Simulation summary

[PBE0] zinc blende CdTe, -1% uniaxial deformation along [111]: calculated minimum direct band gap = 2.105 eV; vs observed: unstrained CdTe (F-43m): band gap = 1.5 eV (single crystal, 300 K, photoacoustic absorption edge)
[DFT-PBEsol] YScTa2O8 in P2: crystal density = 7.148 g/cc, nearest-neighbor distance averaged over all atoms = 1.965 Å, a = 4.961 Å, lattice parameter b = 5.652 Å, unit cell dimension c = 5.178 Å, ∠(a, c) of the conventional cell = 93.41 deg
[DFT-PBE] AgPN2 in I-42d: E_f = 0.04 eV atom⁻¹
[DFT-PBE] BeTa2 in I4/mcm, tetragonal: electronic DOS in a window of about ±0.2 eV centered on the Fermi energy = 0.675 states/eV per atom
[PET-OMAD-S (machine-learned potential)] MgGeS3 in R-3, rhombohedral (remark: without LO-TO splitting): ω_max(Γ) = 367 1/cm
[PBEsol on HSE06 bands+SOC] ZnCdS2 in P-4m2, tetragonal, +2.4% biaxial strain parallel to (001) (remark: doubtful): electron mobility (directional average, 300 K) = 393.7 cm² V⁻¹ s⁻¹, 300 K electron mobility averaged within the strain plane = 399.4 cm² V⁻¹ s⁻¹, electron mobility perpendicular to the strained plane at 300 K = 382.2 cm² V⁻¹ s⁻¹, p-type carrier mobility at 300 K (orientational average) = 26.88 cm² V⁻¹ s⁻¹, hole mobility at 300 K averaged over directions in the strained plane = 27.01 cm² V⁻¹ s⁻¹, hole drift mobility perpendicular to the plane of strain (T = 300 K) = 26.64 cm² V⁻¹ s⁻¹
[PET-OMAD-S (machine-learned potential)] ZnSiN2 in P3m1, trigonal, +1% biaxial strain parallel to (10-10): total energy per atom referenced to zero strain = 2.404 meV atom⁻¹, mean biaxial stress (tension positive) = 3.551 GPa
[HSE06@PBE] cubic SrF2 in Fm-3m, cubic, -0.8% biaxial strain parallel to (001): calculated VBM–CBM gap = 9.12 eV